Calculated properties

At the PBE0 level, Be3Al2Si6O18 [P6/mcc] shows an optical dielectric constant of 2.39.

At the HSE06+D3 level, spinel MnFe2O4 [Fd-3m] (remark: D3 may have made this false) shows an optical dielectric constant of 5.38.

At the r2SCAN level, zincospiroffite (Zn2Te3O8) (using r2SCAN+D4 cell and atomic positions) shows an optical dielectric constant of 4.12.

Experiment gives TbFeO3 (Pnma) an electronic permittivity of 4.82 (orthorhombic perovskite, single crystal, along a, 300 K, infrared reflectivity fit). According to HSE06, TbFeO3 [Pnma] (on the r2SCAN+rVV10 structure) (remark: on the structure from r²SCAN+rVV10) has an optical dielectric constant of 5.01.

According to r²SCAN+U+rVV10 with independent particles and G0W0's gap, FeBr2 (iron(II) bromide) [P-3m1] (geometry from r2SCAN+U with rVV10 dispersion) has an optical dielectric constant of 4.68.

At the BLYP level, CaTe2O5 [P21/c] shows an optical dielectric constant of 3.43.

According to revPBE+D3, m-lanthanum niobate has an optical dielectric constant of 4.63.

Experiment gives ZnO (P63mc) an electronic permittivity of 3.72 (wurtzite, low temperature). At the BLYP level, wurtzite ZnO [P63mc] shows an optical dielectric constant of 5.05.